Computed values

| Formula | Space group | System | measured | Theory | Computed electronic band gap [eV] |
|---|---|---|---|---|---|
| Ba3GeO | Pm-3m | - | Ba3GeO (Pnma): optical gap 0.58 eV (at an unstated temperature, by diffuse reflectance, on a polycrystal) | WC | 0.00 |
| triclinic SnTeS₄ | P-1 | -1% biaxial strain parallel to (100) | - | GW (G0W0@r²SCAN) | 1.44 |